DFT results

When the V_{O}[0] defect in ilmenite-type MgGeO3 (40-atom cell) is calculated with WC, the calculated widest band gap in the vicinity of the Fermi level is 2.562 eV and the calculated E_LUMO − E_HOMO is 2.562 eV. In the lab, undoped MgGeO3 (Pbca) shows an optical gap of 5.68 eV (polycrystal, 295 K, diffuse reflectance).
When the Zn_{Al} defect (site 2 of 2) in Al3 B1 N4 in Cmc21, No. 36 (1 in 18) is calculated with B3LYP, the calculated widest band gap in the vicinity of the Fermi level is 4.493 eV, the calculated E_LUMO − E_HOMO is 0.870 eV, the total spin moment ms of the cell is 1 Bohr magnetons and the largest local magnetic moment (spin contribution) is 0.154 Bohr magnetons.
We ran DFT-r2SCAN on Cd3 Mg3 Se1 Te5 in P3m1, No. 156 and found that its calculated widest band gap in the vicinity of the Fermi level is 1.680 eV and its calculated E_LUMO − E_HOMO is 1.680 eV.
We ran TPSS on a sheet of W2MoS6 and found that its calculated widest band gap in the vicinity of the Fermi level is 1.682 eV and its calculated E_LUMO − E_HOMO is 1.682 eV.
We ran DFT (LDA) on 4H-SiC and found that its calculated widest band gap in the vicinity of the Fermi level is 2.175 eV and its calculated E_LUMO − E_HOMO is 2.175 eV. Measurements on it find a band gap of 3.2 eV (4H, indirect).
We ran DFT-PBE on Ga substituting for Si in HfZr2SiO8 in I-4 (1 in 4) and found that its calculated widest band gap in the vicinity of the Fermi level is 4.213 eV and its calculated E_LUMO − E_HOMO is 0.000 eV.
When a neutral O vacancy (site 4 of 4) in HfSn3O8 in P2/m (24-atom cell) is calculated with B3LYP, the calculated widest band gap in the vicinity of the Fermi level is 2.124 eV and the calculated E_LUMO − E_HOMO is 2.124 eV.
When S3 Sn1 Sr1 in Pnma, No. 62 is calculated with DFT-HSE06, the calculated widest band gap in the vicinity of the Fermi level is 1.451 eV and the calculated E_LUMO − E_HOMO is 1.451 eV.
We ran DFT-PBE on the Cl_{Se} defect (site 2 of 8) in ordered In0.125Ga0.625Al0.25Se in P3m1, No. 156 (4.17% Cl) (remark: doubtful: the moment doesn't fit the electron count, so bands are partly filled on this k-mesh) and found that its calculated widest band gap in the vicinity of the Fermi level is 0.733 eV and its calculated E_LUMO − E_HOMO is 0.000 eV.
When the V_{Al}[0] defect in ordered In0.5Al0.5Sb in P3m1, No. 156 (36-atom cell) is calculated with DFT-PBEsol, the calculated widest band gap in the vicinity of the Fermi level is 0.202 eV and the calculated E_LUMO − E_HOMO is 0.000 eV.
We ran DFT-HSE06 on ordered Mg0.5Zn0.5O in R-3m, No. 166 and found that its calculated widest band gap in the vicinity of the Fermi level is 4.131 eV and its calculated E_LUMO − E_HOMO is 4.131 eV. Experimentally, Mg0.5Zn0.5O (alloy, P63mc) has a band gap of 4.5 eV (film).
We ran DFT (LDA) on LuScO3 in P3m1 and found that its calculated widest band gap in the vicinity of the Fermi level is 3.680 eV and its calculated E_LUMO − E_HOMO is 3.680 eV.
When the V_{Ga}[0] defect (site 3 of 4) in 4H-GaSe (48-atom cell) is calculated with PBE+D3(BJ), the calculated widest band gap in the vicinity of the Fermi level is 0.259 eV and the calculated E_LUMO − E_HOMO is 0.000 eV. Measurements on GaSe (P63mc) find a band gap of 3.5 eV (film, 1 layer, 77 K, scanning tunnelling spectroscopy).
When a neutral I vacancy in LiIO3 in P3 (30-atom cell) is calculated with DFT-PBEsol (remark: doubtful: the moment doesn't fit the electron count, so bands are partly filled on this k-mesh), the calculated widest band gap in the vicinity of the Fermi level is 1.621 eV and the calculated E_LUMO − E_HOMO is 0.000 eV. In experiments on undoped LiIO3 (P63), the band gap is 4.43 eV (experimental indirect gap at room temperature).
When the Sn_{Ge} defect in ilmenite-type MnGeO3 in R-3, No. 148 (1 in 8) is calculated with WC, the calculated widest band gap in the vicinity of the Fermi level is 1.004 eV and the calculated E_LUMO − E_HOMO is 1.004 eV.
We ran HSE06@PBE on Au1 Cs1 O1 in I4/mmm, No. 139 and found that its calculated widest band gap in the vicinity of the Fermi level is 2.614 eV and its calculated E_LUMO − E_HOMO is 2.614 eV.
When the Cl_{S} defect (4-fold site) in Bi1 Br1 Cd1 S2 in C2/m, No. 12 (1 in 12) is calculated with DFT-PBE, the calculated widest band gap in the vicinity of the Fermi level is 1.569 eV and the calculated E_LUMO − E_HOMO is 0.000 eV.
When the Te_{Se}[0] defect in Se1 Te1 W1 in P-6m2, No. 187 (under -0.5% of biaxial strain in the (0001) plane, 24-atom cell) is calculated with HSE06@PBE, the calculated widest band gap in the vicinity of the Fermi level is 1.071 eV and the calculated E_LUMO − E_HOMO is 1.071 eV.
We ran DFT (LDA) on Si substituting for Ga in GaAl3As4 in Amm2 (1 in 8) and found that its calculated widest band gap in the vicinity of the Fermi level is 0.888 eV and its calculated E_LUMO − E_HOMO is 0.000 eV. When undoped Ga0.25Al0.75As (alloy, F-43m) is measured, the band gap is 2.0 eV (300 K, indirect, Schottky barrier photoresponse).
We ran rSCAN on Al1 Ga2 P3 in P3m1, No. 156 and found that its calculated widest band gap in the vicinity of the Fermi level is 1.778 eV and its calculated E_LUMO − E_HOMO is 1.778 eV.
We ran SCAN on ordered Ge0.75Si0.25 in P63mc, No. 186 (under -1.6% of biaxial strain in the (0001) plane) and found that its calculated widest band gap in the vicinity of the Fermi level is 0.342 eV and its calculated E_LUMO − E_HOMO is 0.342 eV.
When the F_{i}[0] defect in Cd1 Te3 Zn2 in P3m1, No. 156 (24-atom cell) is calculated with DFT-HSE06, the calculated widest band gap in the vicinity of the Fermi level is 1.732 eV and the calculated E_LUMO − E_HOMO is 0.000 eV.
When the As_{P} defect (site 5 of 6) in Al1 B1 Ga3 In1 P6 in P1, No. 1 (1 in 24) is calculated with DFT-r2SCAN, the calculated widest band gap in the vicinity of the Fermi level is 1.450 eV and the calculated E_LUMO − E_HOMO is 1.450 eV.
We ran DFT-PBEsol on Ga substituting for Sn in SnO2 in P3121 (16.7% Ga) and found that its calculated widest band gap in the vicinity of the Fermi level is 0.691 eV and its calculated E_LUMO − E_HOMO is 0.691 eV. Experiment gives undoped SnO2 (rutile, P42/mnm) a band gap of 3.7 eV (0 K).
When ordered Hf0.75Zr0.25S0.75Se1.25 in P3m1, No. 156 is calculated with DFT-HSE06, the calculated widest band gap in the vicinity of the Fermi level is 0.752 eV and the calculated E_LUMO − E_HOMO is 0.752 eV.
We ran DFT-PBE on Cu3 Te3 Y1 in R-3, No. 148 and found that its calculated widest band gap in the vicinity of the Fermi level is 0.572 eV and its calculated E_LUMO − E_HOMO is 0.572 eV. As measured, Cu3 Te3 Y1 (trigonal, P-3) has a band gap of 0.72 eV (thermal gap from conductivity).
When TaNbO5 in Pmc21 is calculated with HSE06@PBE, the calculated widest band gap in the vicinity of the Fermi level is 3.792 eV and the calculated E_LUMO − E_HOMO is 3.792 eV.
When the V_{O}[0] defect (next to 1 Hf and 1 Zr) in ordered BaHf0.5Zr0.5O3 in P4/mmm, No. 123 (30-atom cell) is calculated with HSE06@PBE, the calculated widest band gap in the vicinity of the Fermi level is 3.675 eV and the calculated E_LUMO − E_HOMO is 1.250 eV.
When Nb1 O4 Y1 in P2/c, No. 13 is calculated with PBE0, the calculated widest band gap in the vicinity of the Fermi level is 5.732 eV and the calculated E_LUMO − E_HOMO is 5.732 eV. Experimentally, Nb1 O4 Y1 (C2/c) has a band gap of 4.1 eV.
We ran DFT-PBE on the Hf_{Ti} defect in half-Heusler TiPtSn (1 in 8) and found that its calculated widest band gap in the vicinity of the Fermi level is 0.852 eV and its calculated E_LUMO − E_HOMO is 0.852 eV.
When a neutral O interstitial in SnSiO4 in Cmmm (24-atom cell) is calculated with r²SCAN+D3(BJ), the calculated widest band gap in the vicinity of the Fermi level is 3.133 eV and the calculated E_LUMO − E_HOMO is 3.133 eV.
We ran HSE06@PBE on Ag1 Cs1 F6 Ga1 K1 in F-43m, No. 216 and found that its calculated widest band gap in the vicinity of the Fermi level is 4.376 eV and its calculated E_LUMO − E_HOMO is 4.376 eV.